Compound, Symmetry, Case, Theory, Remark, Result, measured
O, P42/mnm, -, HSE06+D3(BJ), -, atomic volume 21.1 Å3/atom, -
Al3Co2Fe3, R3m, -, MACE-MPA-0 (machine-learned potential), -, formation energy -0.35 eV/atom, -
C5H6N2S5, P-1, -, OFR2, -, electron band mass 1.43 m₀, -
HfRh, P4/mmm, -, PBEsol, -, atomic volume 17.0 Å3/atom, HfRh (Pm-3m): volume = 16.80 Å³/atom (diffraction)
O1-NiO2, -, "+1.6% uniaxial strain along [1-100], other dimensions held", MGGAC, doubtful, electron band mass 0.93 m₀, -
C4HfSiV2, P3m1, -, HSE06, -, calculated electronic band gap 0.00 eV, -
Co2Ga4NiY, R-3m, -1.5% uniaxial strain along [0001], HSE06, -, calculated electronic band gap 0.00 eV, -
B3Fe2Ru, R32, -, HSE06, -, calculated electronic band gap 0.00 eV, -
C20H16, P-1, at 3 GPa, rVV10, -, atomic volume 7.9 Å3/atom, "C20H16 (P-1) at ambient pressure: volume = 9.36 Å³/atom (143 K, diffraction)"
Ag2GeS2Se2Zn, Fmm2, -, MACE-MPA-0+D3(BJ) (machine-learned potential), -, lowest zone-center optical phonon frequency (negative if imaginary) 33.97 cm⁻¹, -
CoNi2Ti, P4/mmm, -2% biaxial strain in the (001) plane, PBEsol+DMFT, -, largest local d moment surviving at long times in the paramagnet 0.270 Bohr magnetons; max. instantaneous d moment 1.613 Bohr magnetons; mass enhancement m*/m 1.533, -
O4SbV, Cmc21, -, B3LYP, -, calculated direct band gap 3.227 eV, -
FH5Rb2Si, I4mm, -, BEEF-vdW, -, electron band mass 0.60 m₀, -
WTa3Te8, P-6m2, at 2 GPa, r²SCAN+rVV10, -, volumetric change -4.997 %, -
Co3Pd, Pmmn, -, r2SCAN, -, net magnetic moment μ 1.47 Bohr magnetons per atom, -
Li2S2SiTe2Zn, C2, -, r2SCAN, -, atomic volume 23.5 Å3/atom, -
Cs2I6Po, Fm-3m, -, N12, -, lowest zone-center optical phonon frequency (negative if imaginary) 10.33 cm⁻¹; ⟨ε∞⟩ 4.526; orientationally averaged refractive index in the long-wavelength limit 2.127; ne − no 0.000, -
D022 Al3Nb, I4/mmm, +2% biaxial strain in the (110) plane, r2SCAN, -, atomic volume 16.3 Å3/atom, -
FeHf2Ir, P4/mmm, -, PBEsol+DMFT, -, largest local d moment surviving at long times in the paramagnet 0.804 Bohr magnetons; max. instantaneous d moment 1.820 Bohr magnetons; mass enhancement m*/m 2.003, -
CS14, R-3m, at 1.5 GPa, PET-MAD-S 1.6+D3(BJ) (machine-learned potential), -, atomic volume 23.1 Å3/atom, CS14 (R-3m) at ambient pressure: volume = 25.30 Å³/atom (diffraction)
FePSe, P21/c, +0.75% uniaxial strain along [001], SevenNet-0 (machine-learned potential), -, elastic strain energy 0.345 meV/atom; applied uniaxial stress (σ > 0 for tension) 1.024 GPa, -
mu-Co6Nb7, -, +1.5% uniaxial strain along [11-20], r2SCAN, -, mean transverse strain ε_trans -0.382 %, -
C5MoSi3W, R3m, -, r²SCAN+rVV10, -, DOS within ~0.2 eV of EF 0.307 states/eV per atom, -
Cd2SnGeP3As, P1, -, r2SCAN, -, atomic volume 24.7 Å3/atom, -
AlMgTe4Tl, I-4, -, r2SCAN, -, C13 19.42 GPa; C33 38.43 GPa; C44 19.09 GPa; Voigt-Reuss-Hill Poisson ratio ν_VRH 0.267; longitudinal wave speed cL in a polycrystal 2.934 km s⁻¹; polycrystalline transverse sound velocity 1.656 km s⁻¹, -
As2La4SbTe, P2/m, -, r²SCAN+SOC, -, DOS within ~0.2 eV of EF 0.312 states/eV per atom, -
As4Se5, P21/m, on the lattice of As4S5, evGW@r²SCAN, -, calculated electronic band gap 2.07 eV, -
BaBi2, C2/m, -, BEEF-vdW, -, structural energy difference relative to the P21/m form 65.56 meV/atom, -
NbPtSeSn2Te7, Pm, -1.5% uniaxial strain along [001], r2SCAN, -, DOS within ~0.4 eV of EF 0.493 states/eV per atom, -
Al2GaInN4, C2/m, -, r2SCAN, -, mass per unit volume 6.318 g/cc; mean nearest-neighbor separation 2.055 Å; a-axis lattice constant 10.02 Å; unit cell dimension b 2.999 Å; unit cell dimension c 5.233 Å; conventional unit-cell parameter β 99.92 °, -
Cu2AuIn4, C2/m, -, PBEsol, -, bulk modulus B 81 GPa, -
3R-S2Ta, -, -1% biaxial strain in the (0001) plane, BEEF-vdW, -, DOS within ~0.2 eV of EF 0.786 states/eV per atom; ⟨vF⟩ 2.542 10⁵ m/s; elastic strain energy 3.275 meV/atom; mean biaxial stress (tension positive) -2.467 GPa, -